We ran HSE on KIn3Cl6 in P21/c and found that its calculated energy gap is 3.54 eV.
When Mg₂CuAuSb₂ in Pm is calculated with HSE, the calculated energy gap is 0.00 eV.
When Heusler Pd₂MnIn is calculated with r²SCAN, the calculated energy gap is 0.00 eV.
We ran r2SCAN+U+rVV10 on RbMgVBr6 in C2 and found that its calculated energy gap is 1.42 eV.
When In₆S₇ in P2₁/m is calculated with HSE, the calculated energy gap is 0.81 eV. As measured, it has a band gap of 0.64 eV (single crystal, electrical conductivity and Hall coefficient against temperature).
We ran HSE on Li₂RuBr₆ in P3̄1m and found that its calculated energy gap is 1.50 eV.
When CsCl-type PrMg is calculated with r²SCAN (remark: 4f levels left out), the calculated energy gap is 0.00 eV.
We ran HSE on LiAgBr₂ in P3m1 and found that its calculated energy gap is 3.44 eV.
We ran HSE on C₈H₇BrO in Cc and found that its calculated energy gap is 4.29 eV.
When CrSbO₄ in I4₁md is calculated with r2SCAN+U, the calculated energy gap is 1.53 eV.
We ran r²SCAN on Cr2CoRh9 in P4/mmm and found that its calculated energy gap is 0.00 eV.
When La₄O₄S₃ in Amm2 is calculated with HSE, the calculated energy gap is 3.39 eV.
When Mg₂PdSi in P6₃/mmc is calculated with HSE, the calculated energy gap is 0.00 eV.
When Ba₂Sr₅B₄S₁₃ in C2/c is calculated with r²SCAN, the calculated energy gap is 2.87 eV.
When BaZr(AsO₄)₂ in C2/m is calculated with GW (G0W0@r2SCAN), the calculated energy gap is 6.96 eV.
We ran HSE on C3H3F3N4 in P21/c and found that its calculated energy gap is 5.42 eV.